rhombohedral TaNb3VN5 (space group R3m) by TPSS (remark: doubtful: it includes the strain energy of another functional's geometry) → E_form -1.01 eV/atom
NaF2, sheet by PBEsol → work function φ 6.36 eV
InGaAl2P4 (space group R3m), +1.5% uniaxial strain along [0001] by GFN1-xTB (tight binding) → E(ε) − E(0) 1.812 meV/atom, stress along the uniaxial loading direction (positive for tension) 1.698 GPa
monoclinic Tl2SnTe3 (space group C2/m), -1.2% (001) biaxial strain by rev-vdW-DF2 → V/N 35.0 A^3/atom
cubic LiZnP (space group F-43m), lattice fixed to that of LiZnAs by HSE06 → calculated energy gap 2.01 eV [experiment: unstrained LiZnP (F-43m): band gap = 2.12 eV (95 K)]
monoclinic AlB3N4 (space group Pm) by GFN1-xTB (tight binding) → m_e* 0.59 m₀
rhombohedral ordered Si0.5Ge0.5 (space group R3m) by PBEsol → unit cell dimension a 3.922 Å, unit-cell parameter c 38.38 Å, crystallographic density D_x 3.925 g/cc, mean NN distance 2.388 Å, minimum distance from Ge to its nearest neighbors 2.399 Å, distance from Ge to its farthest first-shell neighbor 2.452 Å
TiV2W3N6 (space group Imm2) by PBE → V/N 9.7 A^3/atom